First-principles data

DFT-HSE06 gives Cl substituting for S (next to 2 Cu) in CsCuBi2S4 [Cmcm] (12.5% Cl) a calculated max. energy gap near E$_F$ of 1.083 eV, a calculated E$_{LUMO}$ − E$_{HOMO}$ of 0.000 eV, a total spin magnetic moment of the cell of 1 μB and a max. atomic spin moment m$_s$ of 0.217 μB.

CAM-B3LYP gives a neutral missing Te atom (site 3 of 4) in Cd$_3$Te$_4$Zn [Pm] (32-atom cell) a calculated max. energy gap near E$_F$ of 4.426 eV and a calculated E$_{LUMO}$ − E$_{HOMO}$ of 4.426 eV.

PBEsol+D3(BJ) gives CdHgSe$_4$Zn$_2$ [Pmm2] a calculated max. energy gap near E$_F$ of 0.235 eV and a calculated E$_{LUMO}$ − E$_{HOMO}$ of 0.235 eV.

DFT-HSE06 gives Al substituting for Zn (site 1 of 3) in Mg2Zn5O7 [Imm2] (1 in 10) a calculated max. energy gap near E$_F$ of 2.381 eV and a calculated E$_{LUMO}$ − E$_{HOMO}$ of 0.000 eV.

DFT-PBEsol gives Pb replacing Li in half-Heusler lithium magnesium nitride (1 in 16) (remark: doubtful: the moment doesn't fit the electron count, so bands are partly filled on this k-mesh) a calculated max. energy gap near E$_F$ of 0.794 eV and a calculated E$_{LUMO}$ − E$_{HOMO}$ of 0.000 eV. As measured, undoped LiMgN (alloy, Fm-3m) has a band gap of 3.2 eV (photoacoustic spectroscopy).

DFT-HSE06 gives Ga replacing Cd in orthorhombic dicadmium stannate (1 in 8) a calculated max. energy gap near E$_F$ of 1.567 eV and a calculated E$_{LUMO}$ − E$_{HOMO}$ of 0.000 eV.

DFT-r2SCAN gives Sb replacing As (next to 2 Si) in As$_4$Ba$_3$Si$_2$ [C2/c] (1 in 16) a calculated max. energy gap near E$_F$ of 1.040 eV and a calculated E$_{LUMO}$ − E$_{HOMO}$ of 1.040 eV.

DFT-r2SCAN predicts that Al$_3$Ga$_3$In$_2$P$_8$ [Pm] has a calculated max. energy gap near E$_F$ of 1.741 eV and a calculated E$_{LUMO}$ − E$_{HOMO}$ of 1.741 eV.

DFT-PBEsol gives a neutral missing O atom (site 3 of 3) in Mn$_4$O$_8$Sn [C2/m] (26-atom cell) (remark: not the ground state) a calculated max. energy gap near E$_F$ of 0.301 eV and a calculated E$_{LUMO}$ − E$_{HOMO}$ of 0.301 eV.

HSE06+D3(BJ) predicts that AlGaSSe [P-3m1] has a calculated max. energy gap near E$_F$ of 1.924 eV and a calculated E$_{LUMO}$ − E$_{HOMO}$ of 1.924 eV.

optB88-vdW gives YSc5InN7 [Cm] a calculated max. energy gap near E$_F$ of 0.635 eV and a calculated E$_{LUMO}$ − E$_{HOMO}$ of 0.635 eV.

DD-PBE0 predicts that a neutral missing S atom (site 4 of 5) in Cd$_3$Pb$_4$S$_5$Te$_2$ [P1] (28-atom cell) has a calculated max. energy gap near E$_F$ of 0.834 eV and a calculated E$_{LUMO}$ − E$_{HOMO}$ of 0.834 eV.

DFT-HSE06 predicts that Ir replacing Si in eulytite (bismuth orthosilicate) (1 in 6) (remark: doubtful) has a calculated max. energy gap near E$_F$ of 2.465 eV. Experimentally, undoped Bi4Si3O12 (I-43d) has an optical gap of 4.35 eV (single crystal, transmission cut-off wavelength).

DFT-HSE06 gives vanadium replacing Sn in Cd$_2$Se$_4$Sn [I-4] (1 in 5) (remark: doubtful) a calculated max. energy gap near E$_F$ of 1.671 eV.

RS-DDH predicts that neutral Zn on the Be site (site 1 of 2) in Be$_2$Cd$_2$S$_7$Zn$_3$ [Cm] (42-atom cell) has a calculated max. energy gap near E$_F$ of 3.503 eV and a calculated E$_{LUMO}$ − E$_{HOMO}$ of 3.503 eV.

TASK predicts that Sc3In2Al2N7 [R3m] has a calculated max. energy gap near E$_F$ of 1.764 eV and a calculated E$_{LUMO}$ − E$_{HOMO}$ of 1.764 eV.